## Hf3MoB4 (Pm)
r2SCAN results
C46: 2.0 GPa

## NaH4I (Immm)
r2SCAN+rVV10 results
mean Na Bader volume: 10.1 Å^3
mean H Bader volume: 10.4 Å^3
mean I Bader volume: 61.6 Å^3

## C16H18N2O3 (P2_1)
HSE06 results
calculated band gap Eg: 4.27 eV

## K2YUSe4 (P2/m)
r2SCAN+rVV10 shifted to the HSE06 gap results
α at 589 nm (direct transitions only): 4.3 per μm
ideal solar cell efficiency η (thickness L = 0.5 μm, direct absorption): 25.7 %

## rock-salt LaBi
r2SCAN+rVV10 results
shear modulus: 31.1 GPa
Young's modulus E: 78.0 GPa
negative ratio of transverse to axial strain: 0.26
density: 7.94 g/cc
K: 53.3 GPa
universal anisotropy index (5G_V/GR + KV/KR − 6): 1.6
experiment: bulk modulus 52 GPa (rock salt (B1), powder, high-pressure synchrotron XRD)

## BaAg2Sn (R-3m)
r2SCAN results
5p-projected electron count per Ba site in the occupied bands: 6.0
EF-referenced center of mass of the occupied Ba 5p partial DOS: -14.35 eV
4d-projected electron count per Ag site in the occupied bands: 9.9
EF-referenced center of mass of the occupied Ag 4d partial DOS: -5.22 eV
5s-projected electron count per Sn site in the occupied bands: 1.6
EF-referenced center of mass of the occupied Sn 5s partial DOS: -7.59 eV

## Sr2MnPt4Ga3 (P-4m2)
r2SCAN results
Sr 4d contribution to N(EF) in states per eV per Sr atom: 0.38
Mn 3d contribution to N(EF) in states per eV per Mn atom: 0.33
Pt 5d contribution to N(EF) in states per eV per Pt atom: 0.29
Ga 4s contribution to N(EF) in states per eV per Ga atom: 0.082
Ga 4p contribution to N(EF) in states per eV per Ga atom: 0.51

## Li7OF5 (Cmcm)
r2SCAN results
hole effective mass along [100]: 0.58 m_e

## LiPb2Br6 (Pnnm)
r2SCAN+rVV10 results
Pb 6s contribution to N(EF) in states per eV per Pb atom: 0.63
Pb 6p contribution to N(EF) in states per eV per Pb atom: 0.033
Br 4p contribution to N(EF) in states per eV per Br atom: 0.78

## Cs2TlMoF6 (Fm-3m)
r2SCAN+U results
C11: 76.8 GPa
C12: 19.6 GPa
C44: 7.6 GPa

## Na2ZnPd2O6 (C2/m)
r2SCAN with spin–orbit coupling results
spin splitting of the valence band: 0.00 meV
valence-band spin-splitting coefficient α: 0.00 eV Å
conduction band spin-splitting energy: 0.00 meV
spin-splitting strength α in the conduction band: 0.00 eV Å

## Cu3Au5 (P4/mmm)
r2SCAN results
mean Cu Bader volume: 10.9 Å^3
mean Au Bader volume: 17.9 Å^3

## MgZr3Ni8 (R3m)
r2SCAN results
hyperbolic window width: 0.00 eV
mean imaginary dielectric constant ε₂ due to interband transitions at wavelengths of 800 to 2500 nm: 60

## Ag5Bi (Cmmm)
r2SCAN results
ħω_p: 5.98 eV
Fermi velocity vF (rms): 9.93 ×10⁵ m/s
bulk resistivity × electron mean free path: 14.2 ×10⁻¹⁶ Ω m²
smallest principal plasma frequency: 5.71 eV
highest plasma frequency ωp in any direction: 6.34 eV
product of bulk resistivity and mean free path (ρ0λ) along the optimal axis: 12.9 ×10⁻¹⁶ Ω m²

## Sr2MgAu4Sn3 (P-4m2)
r2SCAN results
optical reflectivity R at 450 nm: 52 %
optical reflectivity R at 550 nm: 58 %
optical reflectivity R at 633 nm: 57 %
optical reflectivity R at 650 nm: 56 %

## Cr3C (Cmcm)
r2SCAN results
electronic density of states at the Fermi level N(EF): 0.74 per eV per atom